First-principles data

BEEF-vdW gives Mo3Rh (space group Fm-3m) a near-Fermi-level density of states (DOS, window half-width ≈ 0.2 eV) of 1.981 states/eV per atom and a Fermi velocity averaged over the Fermi surface of 2.329 10⁵ m/s.

r²SCAN+SOC gives Cu3Au-type Pt3Sn (+2% biaxial (001) strain at constant perpendicular cell length) a near-Fermi-level density of states (DOS, window half-width ≈ 0.2 eV) of 0.333 states/eV per atom, a Fermi velocity averaged over the Fermi surface of 2.541 10⁵ m/s, a strain energy Es of 18.02 meV/atom and an average in-plane stress (tensile positive) of 8.435 GPa.

DFT (LDA) gives 1T-VSe2 (space group P-3m1) (+2% uniaxial strain along [0001]) a near-Fermi-level density of states (DOS, window half-width ≈ 0.2 eV) of 0.734 states/eV per atom, a Fermi velocity averaged over the Fermi surface of 3.325 10⁵ m/s, a maximum local spin moment of 0.000 μB and a spin polarisation near the Fermi level of 0.19 %.

DFT (LDA) predicts that ZrNbSn (space group I4/mmm) (+3% biaxial (110) strain at constant perpendicular cell length) has a near-Fermi-level density of states (DOS, window half-width ≈ 0.2 eV) of 0.599 states/eV per atom, a strain energy Es of 39.07 meV/atom and an average in-plane stress (tensile positive) of 9.463 GPa.

optB86b-vdW gives Hf2GaC (space group R-3m) (with the lattice vectors of Ti2GaC) a near-Fermi-level density of states (DOS, window half-width ≈ 0.2 eV) of 0.325 states/eV per atom and a Fermi velocity averaged over the Fermi surface of 5.680 10⁵ m/s.

DFT (LDA) predicts that Y2PdAg (space group Fm-3m) has a near-Fermi-level density of states (DOS, window half-width ≈ 0.2 eV) of 0.733 states/eV per atom and a Fermi velocity averaged over the Fermi surface of 5.112 10⁵ m/s.

LDA (VWN) predicts that body-centered cubic molybdenum (uniaxial [110] strain of +1%, laterally clamped) has a near-Fermi-level density of states (DOS, window half-width ≈ 0.2 eV) of 0.639 states/eV per atom, a Fermi velocity averaged over the Fermi surface of 7.803 10⁵ m/s, a polarization-averaged intraband plasma energy of 8.559 eV and a (ρλ)_avg over directions of 6.102 10⁻¹⁶ Ω m². Measurements on Mo (Im-3m) find a product of resistivity and mean free path of 6.2 10⁻¹⁶ Ω m² (film, 295 K, by Fuchs' model, Fuchs-Sondheimer fit of resistivity against thickness). Measurements on unstrained Mo (Im-3m) find a plasma energy of 5.78 eV (from infrared Drude fit, optical).

MVS gives Ni2CuSn (space group I4/mmm) a near-Fermi-level density of states (DOS, window half-width ≈ 0.2 eV) of 0.557 states/eV per atom and a Fermi velocity averaged over the Fermi surface of 5.383 10⁵ m/s.

rMGGAC predicts that LiAs3 (space group C2/m) has a near-Fermi-level density of states (DOS, window half-width ≈ 0.2 eV) of 0.304 states/eV per atom and a Fermi velocity averaged over the Fermi surface of 7.887 10⁵ m/s.

v2-sregTM gives Sc3NiCu2 (space group Cmmm) (at 6 GPa) a near-Fermi-level density of states (DOS, window half-width ≈ 0.2 eV) of 0.658 states/eV per atom.

DFT (r2SCAN) gives FePdCu2 (space group P4mm) (-1% [100] uniaxial strain) a near-Fermi-level density of states (DOS, window half-width ≈ 0.2 eV) of 0.504 states/eV per atom, a Fermi velocity averaged over the Fermi surface of 5.022 10⁵ m/s, a spin polarisation near the Fermi level of -40.53 %, a maximum local spin moment of 3.180 μB, a strain energy Es of 0.567 meV/atom and an applied uniaxial stress (σ > 0 for tension) of -1.459 GPa.

DFT-PBEsol predicts that ScHfTi2C4 (space group P2/m) has a near-Fermi-level density of states (DOS, window half-width ≈ 0.2 eV) of 0.275 states/eV per atom, a polycrystalline shear modulus in the Voigt-Reuss-Hill approximation of 156.4 GPa, a Hill-averaged Young's modulus of 383.3 GPa, a νH of 0.225, a longitudinal sound speed in the polycrystalline material of 7.988 km s⁻¹ and a transverse elastic wave velocity in the polycrystal of 4.757 km s⁻¹.

vdW-DF-cx gives CaPdAl6 (space group P4/mmm) (-2.4% biaxial strain in the (001) plane) a near-Fermi-level density of states (DOS, window half-width ≈ 0.2 eV) of 0.306 states/eV per atom and an average in-plane stress (tensile positive) of -2.425 GPa.

hybrid DFT (HSE06) gives full-Heusler FeCo2Sn a near-Fermi-level density of states (DOS, window half-width ≈ 0.2 eV) of 0.154 states/eV per atom, a spin polarisation near the Fermi level of 50.30 %, a polycrystalline shear modulus in the Voigt-Reuss-Hill approximation of 85.01 GPa, a Hill-averaged Young's modulus of 215.6 GPa, an elastic constant C11 of 236.5 GPa and an elastic constant C12 of 114.3 GPa.

AM05 predicts that Fe3Ga2Al (space group P4/mmm) has a near-Fermi-level density of states (DOS, window half-width ≈ 0.2 eV) of 1.106 states/eV per atom, a spin polarisation near the Fermi level of -71.68 % and a maximum local spin moment of 0.881 μB.

DFT (LDA) predicts that CmCo2 (space group Fd-3m) (remark: not the ground state) has a near-Fermi-level density of states (DOS, window half-width ≈ 0.2 eV) of 1.604 states/eV per atom, a spin polarisation near the Fermi level of 27.87 % and a maximum local spin moment of 6.449 μB.

SCAN gives IrPt (space group R-3m) a near-Fermi-level density of states (DOS, window half-width ≈ 0.2 eV) of 1.133 states/eV per atom and a Fermi velocity averaged over the Fermi surface of 5.502 10⁵ m/s.

DFT (r2SCAN) gives IrPdCuAl (space group F-43m) (+0.5% [110] uniaxial strain) a near-Fermi-level density of states (DOS, window half-width ≈ 0.2 eV) of 0.356 states/eV per atom, a Fermi velocity averaged over the Fermi surface of 5.735 10⁵ m/s, a strain energy Es of 0.226 meV/atom and an applied uniaxial stress (σ > 0 for tension) of 1.101 GPa.

DFT-PBEsol predicts that Ca6PtAg (space group Amm2) (+0.75% [010] uniaxial strain) has a near-Fermi-level density of states (DOS, window half-width ≈ 0.2 eV) of 0.780 states/eV per atom, a strain energy Es of 0.120 meV/atom and an applied uniaxial stress (σ > 0 for tension) of 0.189 GPa.

PBEsol+SOC gives MgLa3N (space group Pm-3m) a near-Fermi-level density of states (DOS, window half-width ≈ 0.2 eV) of 0.884 states/eV per atom.

BEEF-vdW gives W3Rh (space group Fm-3m) a near-Fermi-level density of states (DOS, window half-width ≈ 0.2 eV) of 1.542 states/eV per atom and a Fermi velocity averaged over the Fermi surface of 2.597 10⁵ m/s.

r²SCAN+rVV10+SOC predicts that cobalt monogermanide (space group Pnma) (-2% (010) biaxial strain) has a near-Fermi-level density of states (DOS, window half-width ≈ 0.2 eV) of 0.773 states/eV per atom, a strain energy Es of 5.831 meV/atom and an average in-plane stress (tensile positive) of -2.989 GPa.

DFT (LDA) predicts that Sc2Ru3Ni (space group R-3m) has a near-Fermi-level density of states (DOS, window half-width ≈ 0.2 eV) of 0.672 states/eV per atom.

DFT-PBEsol gives Y2CuGa (space group Fm-3m) a near-Fermi-level density of states (DOS, window half-width ≈ 0.2 eV) of 0.816 states/eV per atom, a Fermi velocity averaged over the Fermi surface of 2.320 10⁵ m/s, a polycrystalline shear modulus in the Voigt-Reuss-Hill approximation of 36.59 GPa, a Hill-averaged Young's modulus of 94.41 GPa, an elastic constant C11 of 112.7 GPa and an elastic constant C12 of 56.18 GPa.